Computed values

Compound  Symmetry  System  observed  Functional  Remark  Total magnetic moment per atom [Bohr magnetons per atom]
orthorhombic ordered Fe₃Al₀.₅Ga₀.₅  Pmmm  3 + 3 superlattice  -  DFT-PBEsol  -  1.45
KRbGd2Se2S2  P2/m  1 + 1 superlattice  -  PBEsol+SOC  -  1.74
orthorhombic HfVNi₂Ge₂  Pmm2  1 + 1 superlattice  -  DFT-PBEsol  -  0.04
orthorhombic Ir₂Co₃Ni₃  Pmm2  1 + 1 superlattice  -  DFT-HSE06  -  1.25
tetragonal Mn₂CoIrPt₄  P4/mmm  2 + 2 superlattice  -  DFT-HSE06  not the ground state  1.40
GdErB3C2  Pmmm  2 + 2 superlattice  -  DFT-HSE06  -  1.46
MgIr2CoC  P4/mmm  -  -  DFT-PBEsol  doubtful  0.07
tetragonal USbSe  P4/nmm  -  saturation moment per atom 0.56 μB (5 K, spontaneous moment from easy-axis magnetisation)  DFT-PBEsol  -  0.86
cubic HfFeAg₄  F4̄3m  -  -  MGGAC  -  0.33
B2 NdCd  -  -  -  DFT-r2SCAN  doubtful: the cells may be in different spin or electronic states, so their differences needn't come from the stated change  1.93
L12 PtNi₃  Pm3̄m  -  saturation moment per atom 0.38 μB (Cu3Au type (L1_2), ordered, annealed, ordered; extrapolated to 0 K)  OFR2  -  0.63
Sc2Ti2GaGe  P4mm  1 + 1 superlattice  -  rSCAN  -  0.26
trigonal Co₄PdPtNi₆  P3m1  1 + 1 superlattice  -  OFR2  -  0.97
orthorhombic CoCuAuNi₂  Pmn2₁  2 + 2 superlattice  -  DFT-HSE06  -  0.73
Heusler TiCo2Sn  Fm-3m  -  saturation moment per atom 0.49 μB (full Heusler)  DFT-PBEsol  -  0.50
CrTi2HfC4  Cm  -  -  MS-B86bl  -  0.21
rhombohedral Co₄Fe  R3̄m  -  Fe0.2Co0.8 (alloy): saturation moment per atom 1.95 μB  DFT-HSE06  -  2.07
hexagonal Co₄PtNi  P6/mmm  -  -  DFT-PBEsol  -  1.32
monoclinic ordered K₀.₅Rb₀.₅EuO₂  P2/m  1 + 1 superlattice  -  DFT-PBEsol  -  1.50
rhombohedral SmScP₂  R3̄m  -  -  PBEsol+SOC  -  1.28
orthorhombic CoNiPdInSb  Pmm2  1 + 1 superlattice  -  DFT (LDA)  -  0.02
orthorhombic WPtRhCo  Pma2  2 + 2 superlattice  -  HISS  -  0.44
cubic Fe₂CoGe  F4̄3m  -  saturation moment per atom 1.25 μB (polycrystal, 5 K, SQUID magnetometry at 5 T)  DFT (LDA)  -  1.22
orthorhombic TiTaMoCo  Imm2  -  -  DFT-r2SCAN  -  0.35
MnSeTe  -  sheet, two layers, turned 180°, Se over Se  -  mTASK  -  1.03
CoNi  P4/nmm  -  Co0.5Ni0.5 (alloy, Fm-3m): saturation moment per atom 1.14 μB  DFT-r2SCAN  -  1.27
CsCl-type NdHg  -  -  -  LDA+U  doubtful: the run may have ended in a false, metastable or unconverged electronic or spin state  2.06
orthorhombic FeNiCo₆Al₄  Pmmm  1 + 1 superlattice  -  r2SCAN-L  -  0.64
cubic Gd₃InO  Pm3̄m  -  -  PBEsol+SOC  -  4.19
tetragonal Pt₂Ni  I4/mmm  -  -  DFT (LDA)  -  0.26
tetragonal Mg₂Cd₂CoCu₃  P4/mmm  2 + 2 superlattice  -  DFT (LDA)  doubtful: differences from other cells or methods may come from unequal k-meshes, smearings or other settings  0.08
tetragonal Ta₂MoFe  P4/mmm  -  -  TM  -  0.13